formula  symmetry  system  observed  functional  remark  result
stannite Cu2FeSnS4  -  +4.5% uniaxial strain along [110], other dimensions held  -  PBE  -  magnetic moment 0.49 μB/atom
rock-salt ScBi  Fm-3m  -  -  r²SCAN+rVV10  -  density of states within about 0.2 eV of the Fermi level 0.158 states/eV per atom; mean Fermi velocity 6.410 10⁵ m/s
AuIn2  #164  -  AuIn2 (Fm-3m): band gap = 0 eV (a metal, no gap)  LDA  -  computed band gap 0.00 eV
ordered Ge0.75Si0.25  #8  +6.75% shear strain between [001] and [010]  -  PBE  -  energy relative to the unstrained cell 19.64 meV/atom; shear stress 4.063 GPa
FeGaO2Cl2  -  two-dimensional crystal  -  rSCAN  doubtful: it includes the strain energy of another functional's geometry  formation energy -1.56 eV/atom
Sc4YAl2N7  #160  at 4 GPa  -  PBE  -  lattice constant a 3.141 Å; lattice constant c 53.55 Å; density 4.582 g/cm³; mean distance to the nearest neighbour 2.196 Å; shortest distance from Al to its first shell of neighbours 2.130 Å; longest distance from Al to its first shell of neighbours 2.133 Å
Ge2CO6  #21  -  -  LDA  doubtful: it includes the strain energy of another functional's geometry  formation energy -1.49 eV/atom
YSc2InN4  #166  -2.4% uniaxial strain along [0001]  -  PBEsol  -  lattice constant a 3.296 Å; lattice constant c 30.95 Å; density 5.981 g/cm³; mean distance to the nearest neighbour 2.275 Å; shortest distance from Y to its first shell of neighbours 2.362 Å; longest distance from Y to its first shell of neighbours 2.362 Å